Simulation summary

Crystal & Symmetry & Case & Functional & Remark & Result & experimental value \\
\hline
ZrNi3Y4O14 & R-3m, rhombohedral & - & r2SCAN+U & - & shear modulus 110 GPa; Young's modulus E 279 GPa & - \\
GaScLaN3(010) surface & Cc, monoclinic & - & r²SCAN & - & E_surf 1.21 J/m^2 & - \\
Ba4HgSi & I4 & - & GGA-PBEsol & - & E_form -0.30 eV atom⁻¹ & - \\
Sc2Ca3Si3O12 & Ia-3d, cubic & - & r²SCAN & - & mean atomic volume 11.5 A^3/atom & volume 11.40 Å³/atom (diffraction) \\
Zn2Si2As3P & C2 & (101) surface & r²SCAN & - & E_surf 0.85 J/m^2 & - \\
K6O & I4/mmm, tetragonal & - & r²SCAN & - & ⟨ε2^inter⟩ (λ = 800–2500 nm) 4.2; average C_abs/V of a small sphere in water (λ = 700–1350 nm) 65.8 μm² per μm³; average C_abs/V of a small sphere in water (λ = 400–700 nm) 27.9 μm² per μm³ & - \\
Ni3MgO4(110) surface & P4/mmm, tetragonal & - & r2SCAN+U & - & ionization potential 5.08 eV & - \\
ReRb3O5(111) surface & P21/c, monoclinic & - & r²SCAN & perhaps lowered by a distortion & E_surf 0.22 J/m^2 & - \\
Lu2HfS5 & Cmcm & - & HSE06 & - & calculated min. direct gap 2.95 eV; bandgap calculated with spin–orbit coupling (SOC) 2.72 eV & - \\
SmNiB4 & Pbam & - & r²SCAN & - & bulk elastic modulus 197 GPa & - \\
SnAl2Cu13S16 & Pmm2, orthorhombic & - & r²SCAN & - & mean atomic volume 18.1 A^3/atom & - \\
Al2NdC2 & P-3m1, trigonal & - & r²SCAN & - & density ρ 5.42 g/cc; E_compound − E_competing phases -20 meV per atom; D(EF) 0.22 per eV per atom & - \\